{"formula": "orthorhombic GaAl₂N₃", "sg": "C222", "case": "+3% biaxial strain parallel to (100)", "xc": "PBE0@PBE", "calculated lowest direct band-gap energy E_dir [eV]": 4.845, "measured": "GaAl2N3 (alloy, P63mc): band gap 4.87 eV (film, optical transmittance and reflectance)"}